Calculated properties

When monoclinic RhCu5 intermetallic (C2/m) is calculated with PET-OMat-S (machine-learned potential), the shear modulus (Hill average) is 50.91 GPa, the Young's modulus (Hill average) is 137.7 GPa, the Poisson's ratio (Hill average) is 0.353, the longitudinal speed of sound in a polycrystal is 4.859 km/s, the transverse speed of sound in a polycrystal is 2.319 km/s and the elastic Debye temperature is 336.4 K.
We ran DFT-LDA on tetragonal SiO2 (I4_1/amd) and found that its energy relative to the Pa-3 structure is -253.3 meV/atom.
When PbHgS2 (P4/mmm) is calculated with GGA-PBEsol, the density of states within about 0.2 eV of the Fermi level is 0.300 states/eV per atom.
When cubic HfFe4Pd intermetallic (F-43m) is calculated with PET-OMat-S (machine-learned potential), the lowest optical phonon at the zone centre (negative if imaginary) is 128.6 cm⁻¹.
We ran r²SCAN on Cs4AuH3 (Fmmm) (remark: doubtful: it includes the strain energy of another functional's geometry) and found that its formation energy is -0.2 eV/atom.
When tetragonal Ta4ZrFe5 intermetallic (P4/mmm) (pressure: 6 GPa) is calculated with GGA-PBEsol, the transverse speed of sound in a polycrystal is 2.368 km/s and the elastic Debye temperature is 330.9 K.
When tetragonal FeCu8 intermetallic (I4/mmm) is calculated with OFR2, the density of states within about 0.2 eV of the Fermi level is 0.612 states/eV per atom, the spin polarisation near the Fermi level is -52.89 % and the largest spin moment on one atom is 2.668 μB.
We ran HSE on B-Ta2O5 (C2/c) (-3% uniaxial strain along [100]) and found that its calculated smallest direct gap is 5.053 eV, its energy relative to the unstrained cell is 10.04 meV/atom and its uniaxial stress, positive in tension is -8.687 GPa. Experiment gives unstrained Ta2O5 (Amm2) a band gap of 4.0 eV (powder, diffuse reflectance).
When CaCoAuSi2 (I-4m2) is calculated with r²SCAN, the calculated band gap is 0.0 eV.
We ran r²SCAN on tetragonal ScPd6Sb (scandium palladium antimonide) (P4/mmm) (+1.2% (100) biaxial strain) and found that its volume is 16 Å³/atom.
We ran WC on Sc4TiTe3 (Pm-3m) (remark: doubtful) and found that its net magnetic moment is 0.2 μB/atom.
When hexagonal SrAgAs (strontium silver arsenide) (P-6m2) is calculated with r²SCAN, the elastic constant C33 is 87.21 GPa, the elastic constant C44 is 20.55 GPa, the Poisson's ratio (Hill average) is 0.267, the longitudinal speed of sound in a polycrystal is 4.014 km/s, the transverse speed of sound in a polycrystal is 2.264 km/s and the elastic Debye temperature is 255.2 K. Measurements on SrAgAs (P63/mmc) find a Debye temperature of 220 K (single crystal, calorimetric, low-temperature Cp/T fit with T^3 and T^5 terms).
We ran PET-OMat-S+D3(BJ) (machine-learned potential) on rhombohedral NaBe2Zn2P3 (sodium beryllium zinc phosphide) (R-3m) (R-3m atomic arrangement with 100% mixed pairs) and found that its shear modulus (Hill average) is 32.75 GPa, its Young's modulus (Hill average) is 84.14 GPa, its highest zone-centre vibration of the computed cell is 576.1 cm⁻¹, its energy relative to the R-3m order with 67% unlike pairs is -17.34 meV/atom, its Poisson's ratio (Hill average) is 0.285 and its longitudinal speed of sound in a polycrystal is 5.626 km/s.
We ran HSE06+D3(BJ) on trigonal NbPt3Se6Te2 (P3m1) and found that its density of states within about 0.4 eV of the Fermi level is 0.286 states/eV per atom.
When Ba2CuOsO6 (I4/m) (-3% biaxial strain in the (001) plane) is calculated with r²SCAN, the calculated band gap is 0.0 eV.
We ran PBEsol+DMFT on cubic MgZrCo2 intermetallic (Fm-3m) (+1.5% (110) biaxial strain) and found that its largest lasting moment of a d shell in the paramagnet is 0.151 μB, its largest instantaneous moment of a d shell is 1.402 μB and its mass enhancement of the quasiparticles is 1.413.